{"formula": "trigonal Te", "sg": "P3121", "case": "neutral Te vacancy, 27-atom cell", "xc": "PBEsol", "average outward displacement of the defect's nearest neighbors [Å]": -0.070, "largest atomic shift in the host crystal [Å]": 0.239}
{"formula": "W6Mo", "sg": "C2/m", "xc": "PBEsol", "average volume per atom [Å3/atom]": 15.6}
{"formula": "MgYAg", "sg": "P31m", "case": "neutral Mg-site vacancy, 27-site supercell, all Δμ = 0 relative to the elemental phases", "xc": "MACE-MPA-0 (machine-learned potential)", "formation energy E_f [eV]": 1.37}
{"formula": "LaRhGe3", "sg": "I4mm", "case": "(100) slab, 8.9-Å-thick slab", "xc": "PBE", "surface formation energy [J/m2]": 0.93}
{"formula": "fcc Rh", "xc": "WC", "density of states N(E) averaged over approximately EF ± 0.2 eV [states/eV per atom]": 1.353, "mean Fermi velocity ⟨vF⟩ [10⁵ m/s]": 5.906}
{"formula": "fcc Cu", "case": "(311) slab, 7.5-Å-thick slab", "lab value": "Cu (Fm-3m): mean surface energy = 1.65 J/m²", "xc": "PBE", "remark": "doubtful: it includes the strain energy of another functional's geometry", "surface formation energy [J/m2]": 1.74}
{"formula": "SiSe2", "sg": "Ibam", "lab value": "a = 6.003 Å (quoted from Pearson's Handbook, on the paper's own axes)", "xc": "PBE+D3(BJ)", "a-axis lattice constant [Å]": 5.853, "b [Å]": 9.438, "c [Å]": 5.842}
{"formula": "NbMoS2Se2", "sg": "P-6m2", "case": "neutral Mo on the Nb site, 24-site supercell", "xc": "LDA", "remark": "doubtful", "density of states N(E) averaged over approximately EF ± 0.4 eV [states/eV per atom]": 0.343}
{"formula": "Ga4P2AsSb", "sg": "I-4", "case": "neutral Sb-on-P antisite (site 2 of 2), 32-atom cell, from the pure elements", "xc": "MACE-MPA-0 (machine-learned potential)", "formation energy E_f [eV]": 0.87}
{"formula": "Ba3SrBi2", "sg": "Immm", "xc": "PET-OMAD-S (machine-learned potential)", "lowest zone-center optical phonon frequency (negative if imaginary) [cm^-1]": 34.98}
{"formula": "GeSn4SiN8", "sg": "Pm", "xc": "PBEsol", "remark": "doubtful", "harmonic mean of the directional hole effective masses [m₀]": 6.307}
{"formula": "LaY3O6", "sg": "Cm", "case": "(010) slab, 3.7-Å-thick slab", "xc": "CHGNet 0.3.0 (machine-learned potential)", "surface formation energy [J/m2]": 0.86}
{"formula": "Ca2HfZrS6", "sg": "R3", "xc": "PET-MAD-S 1.6+D3(BJ) (machine-learned potential)", "average volume per atom [Å3/atom]": 23.3}
{"formula": "LiNiAl2", "sg": "Fm-3m", "case": "(110) slab, 8.3-Å-thick slab", "xc": "PBE", "surface formation energy [J/m2]": 1.16}
{"formula": "GeSSe", "sg": "P3m1", "case": "2D sheet, 2-layer-thick film", "xc": "r2SCAN+D3(BJ)", "energy of cleavage [J/m2]": 0.33}
{"formula": "orthorhombic WTe2", "case": "2D sheet, 1-layer", "xc": "PBE+D3(BJ)", "formation energy per atom [eV per atom]": 0.05}
{"formula": "theta-Al2Cu", "sg": "I4/mcm", "xc": "LDA", "density of states N(E) averaged over approximately EF ± 0.2 eV [states/eV per atom]": 0.338}
{"formula": "hexagonal NbB2", "case": "Mo at the Nb position, 1-in-8 replacement", "xc": "r²SCAN", "density of states N(E) averaged over approximately EF ± 0.4 eV [states/eV per atom]": 0.316}
{"formula": "W2V2S5Te3", "sg": "Cm", "case": "neutral S-site vacancy (site 2 of 5), 24-site supercell, all Δμ = 0 relative to the elemental phases", "xc": "r²SCAN", "remark": "doubtful: it includes the strain energy of another functional's geometry", "formation energy E_f [eV]": 3.08}
{"formula": "TaMoSe4", "sg": "Cm", "case": "2D sheet, 1-layer", "xc": "r²SCAN", "WF [eV]": 5.58}
{"formula": "Fe3CoPtNi", "sg": "P4mm", "xc": "LDA", "density of states N(E) averaged over approximately EF ± 0.4 eV [states/eV per atom]": 1.027, "spin polarisation of the electronic states near the Fermi level [%]": -46.63, "highest spin magnetic moment among all atomic sites [Bohr magnetons]": 2.690}
{"formula": "WMoSe2Te2", "case": "2D sheet", "xc": "PBE", "remark": "doubtful", "VBM depth below vacuum [eV]": 5.38}
{"formula": "Si2CGe", "sg": "Cm", "case": "neutral Ge-site vacancy (site 3 of 3), 36-site supercell", "xc": "PBE+D3(BJ)", "density of states N(E) averaged over approximately EF ± 0.4 eV [states/eV per atom]": 0.157}
{"formula": "TaSnS3Se", "sg": "Pm", "case": "Sb at the Sn position, 1-in-4 replacement", "xc": "rev-vdW-DF2", "density of states N(E) averaged over approximately EF ± 0.4 eV [states/eV per atom]": 0.280}